When Mg hopping between interstitial positions in ordered Mg0.5Cd0.5Te in Pmc21 (ion charge: 2, path: the easiest that leads in all three directions) is calculated with r²SCAN+rVV10 on a learned potential's paths, the Em (3D) is 0.49 eV.
We ran DFT-HSE06 on a substitutional S impurity adjacent to a substitutional Si impurity (S_{Ge}–Si_{Ge}) in germanium (Ge) (remark: at or just beyond a band edge in HSE06) and found that its transition level ε(0/-) measured from the VBM is 0.83 eV and its transition level ε(0/-) measured down from the CBM is -0.08 eV.
We ran DFT-HSE06 on the (11-1) surface of YAg(CO3)2 in C2/c (top layer YCO2, then O, from the bulk band edges) and found that its ionisation energy is 7.18 eV.
When the (011) surface of WMn2B4 in Immm (top layer a half layer of W, then Mn) is calculated with DFT-r2SCAN, the average surface stress (fxx + fyy)/2 (positive in tension) is 1.0 N/m.
When the H interstitial (H_{i}) in RbYO2 in R-3m (growth conditions giving the lowest defect formation energy) is calculated with r²SCAN with HSE06 band edges, the energy of defect formation with the Fermi level at the gap centre is 1.09 eV.
When the (101) surface of ZnAl2GeN4 in I-42m (ending in half a plane of Zn over N) is calculated with DFT-r2SCAN, the γ_avg is 2.87 J/m^2, the offset of occupied surface levels above the VB edge is 1.28 eV, the onset of empty surface states below the bulk CB edge is 0.84 eV and the tensile surface stress averaged over both faces and all in-plane directions is -0.9 N/m.
We ran r²SCAN+rVV10 with HSE06 band edges on interstitial Y (Y_{i}) in Y4GeTe4 in C2/m (remark: further charges may be stable; Its formation energy is below zero at every Fermi level, so either the crystal takes up this defect in bulk, or a competing phase that would limit it isn't listed) and found that its transition level ε(3+/2+) measured from the VBM is 0.10 eV, its transition level ε(3+/2+) measured down from the CBM is 0.07 eV, its transition level ε(2+/+) measured from the VBM is 0.14 eV, its transition level ε(2+/+) measured down from the CBM is 0.03 eV, its transition level ε(+/0) measured from the VBM is 0.17 eV and its transition level ε(+/0) measured down from the CBM is 0.01 eV.
When a Bi atom occupying a Pb lattice site (Bi_{Pb}) in tetragonal lead titanate in P4mm (growth conditions giving the lowest defect formation energy) is calculated with r²SCAN with HSE06 band edges (remark: further charges may be stable), the energy of defect formation with the Fermi level at the gap centre is -0.25 eV.
We ran DFT-r2SCAN on the (110) surface of Ti4TaN4 in I4/m (ending in TiN over TiN and Ta) and found that its work function is 2.93 eV.
We ran DFT-HSE06 on a N atom occupying an O lattice site (N_{O}) in beta-hafnium molybdate in C2/c (8f site, fractional coordinates 0.13, 0.46, 0.66) and found that its transition level ε(3+/2+) measured from the VBM is 1.52 eV and its transition level ε(3+/2+) measured down from the CBM is 2.86 eV.
We ran DFT-r2SCAN on the (110) surface of Sr2Pt2In in C2/c (top layer a half layer of Sr, then Pt) and found that its surface relaxation Δz of the outer Sr atoms (relative to the slab center, outward positive) is -0.18 Å.
We ran r²SCAN+rVV10 with HSE06 band edges on Cl on Se's site in BiSe2 in C2/m (site 4i at 0.31 0 0.38, in the growth that favours it most) and found that its formation energy at the VBM for charge state +1 is -0.24 eV and its formation energy at the VBM for charge state 0 is 0.54 eV.
We ran r²SCAN with HSE06 band edges on Nd on Ca's site in anorthite (CaAl2Si2O8) in P-1 (site 2i at 0.19 0.08 0.08, in the growth that favours it most) (remark: further charges may be stable) and found that its energy of defect formation with the Fermi level at the gap centre is -0.71 eV.
We ran DFT-HSE06 on a Mg atom occupying an Al lattice site adjacent to a Mg atom occupying an Al lattice site (Mg_{Al}–Mg_{Al}) in aluminum nitride (AlN) and found that its total magnetic moment in charge state +1 is 3 μ_B, its total magnetic moment in charge state 0 is 2 μ_B, its total magnetic moment in charge state -1 is 1 μ_B and its total magnetic moment in charge state -2 is 0 μ_B.
When the (010) surface of NiMoO4 in Cmcm (ending in 2 O over Mo, from the bulk band edges) is calculated with r²SCAN+U, the electron affinity (EA) is 5.55 eV.
We ran DFT-r2SCAN on the (001) surface of Fe2AlGe in P4/mmm (top layer AlGe, then 2 Fe) and found that its work function is 4.07 eV.
When a S atom occupying a P lattice site (S_{P}) in ZnSnP14 in Pnma (crystallographic site 8d, x/a = 0.14, y/b = 0.05, z/c = 0.12) is calculated with r²SCAN with HSE06 band edges, the transition level ε(+/0) measured from the VBM is 1.35 eV, the transition level ε(+/0) measured down from the CBM is 0.54 eV, the transition level ε(0/-) measured from the VBM is 1.48 eV and the transition level ε(0/-) measured down from the CBM is 0.41 eV.
We ran DFT-r2SCAN on the (101) surface of SrMgAu in Pnma (top layer SrAu, then Sr) and found that its work function is 2.58 eV.
We ran DFT-HSE06 on the (001) surface of ordered Rb0.5Na0.5Li3SiO4 in C2/m (top layer Rb, then 2 O, from the bulk band edges) and found that its ionisation energy is 4.92 eV.
When the (10-10) surface of Mg4IrPdSi2 in P-6m2 (top layer a half layer of Si, then Mg2Ir and, on the other side, top layer a half layer of Si, then Mg2Pd) is calculated with DFT-r2SCAN, the γ_avg is 1.38 J/m^2 and the tensile surface stress averaged over both faces and all in-plane directions is 1.9 N/m.
When a S vacancy (V_{S}) in GeAsS in Pnna is calculated with r²SCAN+rVV10 with HSE06 band edges (remark: further charges may be stable), the PL band width W(300 K) for hole capture by the -1 state is 0.26 eV.
We ran DFT-HSE06 on Te on Sb's site next to Te on Sb's site in zinc-blende GaSb in F-43m (remark: shallow levels aren't counted) and found that its sole stable charge state q is 2 e.
When V vacancy in LiVO2(TeO3) in P212121 is calculated with DD-RSH-CAM, the transition level ε(-/3-) measured from the VBM is 3.19 eV, the transition level ε(-/3-) measured down from the CBM is 2.05 eV, the transition level ε(3-/5-) measured from the VBM is 3.86 eV and the transition level ε(3-/5-) measured down from the CBM is 1.38 eV.
When L10 PtZn is calculated with DFT-r2SCAN, the atomic volume is 14.2 Å3/atom. When PtZn (P4/mmm) is measured, the volume is 14.40 Å³/atom (diffraction).
We ran r²SCAN+U on the (011) surface of BaPr2NiO5 in Immm (top layer a half layer of Ba, then O, from the bulk band edges) (remark: 4f levels left out) and found that its ionisation energy is 3.12 eV.
We ran DFT-r2SCAN on the (210) surface of SnV4S8 in F-43m (ending in S over S (out of 3 S), V, 2 S (out of 3 S), V and Sn, from the bulk band edges) and found that its ionisation energy is 5.48 eV.
We ran r²SCAN+rVV10 with HSE06 band edges on a Mg atom occupying a Li lattice site (Mg_{Li}) in LiBaAs in P-6m2 (growth conditions giving the lowest defect formation energy) and found that its formation energy at the VBM for charge state +1 is -0.60 eV, its formation energy at the VBM for charge state 0 is 0.35 eV and its formation energy at the VBM for charge state -1 is 2.15 eV.
We ran DFT-r2SCAN on the (110) surface of Sr3VO6 in Cmc21 (top layer O, then Sr and O) and found that its γ_avg is 0.62 J/m^2, its onset of empty surface states below the bulk CB edge is 0.50 eV and its tensile surface stress averaged over both faces and all in-plane directions is 0.5 N/m.
We ran DFT-r2SCAN on the (001) surface of zirconium monosulfide (ZrS) in P4/nmm (top layer S, then Zr) and found that its average surface stress (fxx + fyy)/2 (positive in tension) is 1.6 N/m.
We ran DFT-r2SCAN on the (001) surface of ZrGeSb in P4/nmm (top layer Sb, then Zr) and found that its surface relaxation Δz of the outer Sb atoms (relative to the slab center, outward positive) is -0.11 Å.
We ran r²SCAN with HSE06 band edges on O vacancy in Bi2O2Se in I4/mmm (in the growth that favours it most) (remark: further charges may be stable) and found that its energy of defect formation with the Fermi level at the gap centre is -0.06 eV.
We ran DFT-r2SCAN on the (011) surface of Sc2SeS2 in Immm (top layer S, then Sc) and found that its surface energy γ is 0.41 J/m^2.